First-principles data

crystal & space group & case & theory & remark & result & measured \\
\hline
InGaTe2 & R-3m, #166 & - & SCAN & - & density of states N(E) averaged over approximately EF ± 0.4 eV 0.397 states/eV per atom & - \\
AlAg & P4/mmm, #123 & - & EAM (force field) & - & isotropic shear modulus μ (Hill approximation) 30.01 GPa; aggregate Young's modulus Y (VRH) 82.19 GPa; ΔE_mix vs. Fm-3m Ag and Fm-3m Al -38.34 meV atom⁻¹; Poisson's ratio (Hill) 0.369; isotropic aggregate VP 4.653 km s⁻¹; transverse acoustic velocity vT in polycrystalline form 2.118 km s⁻¹ & - \\
InSbSeTe2 & R3m, #160 & two-dimensional structure, number of layers: 2 & HSE06@PBE & - & calculated energy band gap 0.71 eV & - \\
CuPt-ordered GaInAs2 & R3m, #160 & (11-20) facet, d_slab = 6.2 Å & DFT (LDA) & - & CBM depth below vacuum 4.87 eV & - \\
Ta2WSi6 & C222, #21 & (001) facet, d_slab = 19.6 Å & DFT-r2SCAN & - & density of states N(E) averaged over approximately EF ± 0.2 eV 0.459 states/eV per atom & - \\
B2 CoFe & - & neutral cobalt vacancy, 32-atom supercell, Co-rich conditions & PET-OMat-S (machine-learned potential) & - & formation energy 1.62 eV & - \\
Li2SnN2 & P-3m1 & neutral Sn vacancy, 45-atom cell & DFT-PBEsol & - & mean outward displacement of first-shell atoms from the defect site 0.154 angstrom; largest displacement of a host atom 0.261 angstrom & - \\
GeSi2N4 & P21/m, #11 & (010) facet, d_slab = 7.4 Å & DFT-PBEsol & - & surface energy σ 2.59 J/m² & - \\
Hg2SSe & P-4m2 & neutral Hg vacancy, 32-atom cell, from the pure elements & DFT-PBEsol & - & formation energy 2.00 eV & - \\
GaAl4As5 & Imm2, #44 & (010) facet, d_slab = 10.1 Å & rSCAN & - & CBM depth below vacuum 4.48 eV & - \\
α-titanium & P63/mmc, #194 & (0001) facet, d_slab = 9.3 Å & DFT-PBEsol & - & density of states N(E) averaged over approximately EF ± 0.2 eV 1.729 states/eV per atom & - \\
HfSSe & - & neutral Se-on-S antisite (site 1 of 3) in a sheet, 27-atom cell, from the pure elements & DFT-PBEsol & doubtful: it includes the strain energy of another functional's geometry & formation energy 0.44 eV & - \\
Sc2In & P63/mmc & (11-20) surface, 7.5 Å film & DFT-PBEsol & - & surface energy σ 1.28 J/m² & - \\
WSiC2 & P3m1 & - & DFT (LDA) & - & density of states N(E) averaged over approximately EF ± 0.2 eV 0.269 states/eV per atom; avg. Fermi velocity vF 4.552 10⁵ m/s & - \\
Cd3ZnSe4 & Amm2, #38 & - & GLLB-SC & - & calculated energy band gap 1.41 eV & - \\
Li3GaIn2O6 & C2/m, #12 & - & DFT-PBE & - & atomic volume 10.8 Å³ per atom & - \\
tetragonal strontium magnesium tungstate & - & (100) facet, d_slab = 11.1 Å & DFT (LDA) & doubtful: it includes the strain energy of another functional's geometry & surface energy σ 1.74 J/m² & - \\
VPtNi & Pmmm, #47 & neutral vanadium vacancy (next to 2 Ni, 8 Pt and 2 V), 36-atom cell, chemical potentials of the pure elements & DFT-PBEsol & - & formation energy 2.93 eV & - \\
AlCu & P-6m2, #187 & lithium-on-copper substitution, 1/18 substitution & DFT-PBEsol & - & substitution energy -0.06 eV & - \\
IrSi (iridium monosilicide) & P213, #198 & manganese-on-iridium substitution, 1/16 substitution & DFT-PBEsol & - & unit cell dimension a 4.715 angstrom; average of the 13 shortest interatomic distances from the doping site 2.671 angstrom; ΔV_atom/V_atom -0.900 % & - \\
Sn2S3Se & - & neutral selenium vacancy in a sheet, 36 atoms/cell & DFT-PBEsol & - & CBM depth below vacuum 5.17 eV & - \\
chalcopyrite CdGeAs2 & I-42d & - & SevenNet-0 (machine-learned potential) & - & atomic volume 26.4 Å³ per atom & - \\
InTe (indium monotelluride) & P63/mmc, #194 & - & MACE-MPA-0 (machine-learned potential) & - & atomic volume 31.6 Å³ per atom & InTe (Fm-3m): volume = 29.22 Å³/atom (diffraction) \\
WMoN2 & P3m1, #156 & neutral nitrogen vacancy (site 3 of 4), 32 atoms/cell & PW91 & - & density of states N(E) averaged over approximately EF ± 0.4 eV 0.372 states/eV per atom & - \\